Simulation summary

Calculations on Ge₆Si₃Sn in Cm (under 8 GPa) with HSE06 yield a volume of 21 Å³ per atom.
Calculations on iron(II) pyrophosphate (Fe₂P₂O₇) in C2/m with PBEsol yield a volume of 11 Å³ per atom. Measurements on Fe2P2O7 (P21/c) find a volume of 11.11 Å³/atom (298 K, diffraction).
Calculations on BaPPd in P6₃/mmc with PET-OMAD-S (machine-learned potential) yield a volume of 24 Å³ per atom.
With PBEsol, we obtain for BiO2 in C2/c (-1.6% uniaxial strain along [100]) a volume of 14 Å³ per atom. Experimentally, unstrained BiO2 (C2/c) has a volume of 13.98 Å³/atom (diffraction).
With PET-OMAD-S (machine-learned potential), we obtain for InPS in P2₁/m a volume of 20 Å³ per atom.
With r2SCAN+D3(BJ), we obtain for H5NI2 in Imm2 a volume of 19 Å³ per atom.
Calculations on As₂B₃InP₂ in P3m1 with rev-vdW-DF2 yield a volume of 16 Å³ per atom.
Calculations on TaTiW₂ in Fm3̄m with PET-OMAD-S (machine-learned potential) yield a volume of 16 Å³ per atom.
With PBEsol, we obtain for CZn₃ in R3̄m a volume of 13 Å³ per atom.
Calculations on Ni₃Ta in Fmmm with r2SCAN yield a volume of 12 Å³ per atom. Experiment gives Ni3Ta (Pmmn) a volume of 12.22 Å³/atom (diffraction).
Calculations on Au₂CuSn in R3m (ε_biax = -0.5% in the (101̄0) plane) with SevenNet-0 (machine-learned potential) yield a volume of 20 Å³ per atom.
With PBEsol, we obtain for Al₄AuCu in I422 a volume of 16 Å³ per atom.
With PBEsol, we obtain for AsB₃GaN₃ in P3m1 a volume of 9 Å³ per atom.
With HISS, we obtain for CoPdZn₁₀ in C2/m a volume of 14 Å³ per atom.
With SevenNet-l3i5 (machine-learned potential), we obtain for CN₂Nb₂Ti in Cm a volume of 11 Å³ per atom.
With BEEF-vdW, we obtain for caesium tetrafluoroaluminate (CsAlF₄) in P4/mmm a volume of 16 Å³ per atom. Experimentally, CsAlF4 (P-62m) has a volume of 16.12 Å³/atom (diffraction).
With AM05+U, we obtain for Ba2IrZnO6 in Fm-3m (remark: not the ground state) a volume of 13 Å³ per atom.
With PET-OMat-S (machine-learned potential), we obtain for Au₂Nb₃ in I4/mmm (ε_[100] = -1.5%, uniaxial) a volume of 18 Å³ per atom. Experimentally, unstrained Au2Nb3 (I4/mmm) has a volume of 17.34 Å³/atom (diffraction).
Calculations on SnAsSe in Pnna with PET-OMat-S+D3(BJ) (machine-learned potential) yield a volume of 28 Å³ per atom.
With HSE06, we obtain for cupric sulfide (CuS) in P6₃mc (ε_biax = +1.2% in the (0001) plane) a volume of 18 Å³ per atom. As measured, unstrained CuS (P63/mmc) has a volume of 16.82 Å³/atom (55 K, diffraction).
With r2SCAN+D3(BJ), we obtain for cubic AlPt₃ a volume of 14 Å³ per atom.
With vdW-DF-cx, we obtain for O₃SbSc in R3m a volume of 14 Å³ per atom.
Calculations on CuAl2-type AgIn₂ with HISS yield a volume of 22 Å³ per atom. Experimentally, it has a volume of 22.17 Å³/atom (diffraction).
With HSE06, we obtain for Ga₃In₅Sb₈ in I4̄m2 a volume of 33 Å³ per atom.
With PBEsol, we obtain for Ag₂GeS₄Si in Fmm2 a volume of 21 Å³ per atom.
Calculations on As₅B₂Ga₂In in R3m with HSE06 yield a volume of 20 Å³ per atom.
Calculations on Ta8SiC3 in P-3m1 with r2SCAN yield a volume of 15 Å³ per atom.
With HSE06, we obtain for SrSnSSe in Pmm2 a volume of 28 Å³ per atom.
Calculations on Co2HfGe2 in I4/mmm with HSE06 yield a volume of 14 Å³ per atom.
Calculations on Cd₅Sr in P6/mmm with SOGGA11 (remark: doubtful: it relaxed to a cell whose proportions differ from the given one's by over 8%) yield a volume of 29 Å³ per atom.
Calculations on BaCoMnP₂ in I4̄m2 with MS0 (remark: doubtful: a missing or small moment may come from starting with too little spin, or none) yield a volume of 18 Å³ per atom.
Calculations on Cu₃S₄Sb in P4̄3m with revTPSS yield a volume of 19 Å³ per atom. When Cu3S4Sb (I-42m) is measured, the volume is 19.55 Å³/atom (diffraction).